MACE-MPA-0 (machine-learned potential) gives rhombohedral ordered Sn₀.₅Ge₀.₅Se₀.₅Te₀.₅ in R3m, rhombohedral (ε_[0001] = +3%, uniaxial) (remark: without LO-TO splitting) a highest Γ-point phonon frequency of 174 cm⁻¹.
PET-OMat-S+D3(BJ) (machine-learned potential) predicts that tetragonal S₂Si in I4̄2d, tetragonal (remark: without LO-TO splitting) has a highest Γ-point phonon frequency of 542 cm⁻¹. As measured, S2Si (bulk chain structure of edge-sharing tetrahedra, Ibam) has a highest zone-centre phonon of 630 cm⁻¹ (Raman).
LDA predicts that tetragonal ordered Rb₀.₅Na₀.₅PbF₃ in P4/mmm, tetragonal (remark: without LO-TO splitting) has a highest Γ-point phonon frequency of 447 cm⁻¹.
SevenNet-l3i5 (machine-learned potential) predicts that hexagonal CGa₂O in P6̄m2, hexagonal (remark: without LO-TO splitting) has a highest Γ-point phonon frequency of 512 cm⁻¹.
PET-OMat-S (machine-learned potential) predicts that AsBNP in P3m1 (remark: without LO-TO splitting) has a highest Γ-point phonon frequency of 647 cm⁻¹.
rigid-ion Morse (force field) gives tetragonal Al₂BaO₆Ti in P4/mmm, tetragonal (remark: without LO-TO splitting) a highest Γ-point phonon frequency of 856 cm⁻¹.
GGA-PBEsol predicts that wurtzite AlN in P6₃mc, hexagonal (remark: without LO-TO splitting) has a highest Γ-point phonon frequency of 716 cm⁻¹. Experimentally, AlN (F-43m) has a highest zone-centre phonon of 646 cm⁻¹ (film, infrared spectroscopic ellipsometry).
GGA-PBEsol gives B2 NiZn (remark: without LO-TO splitting) a highest Γ-point phonon frequency of 253 cm⁻¹.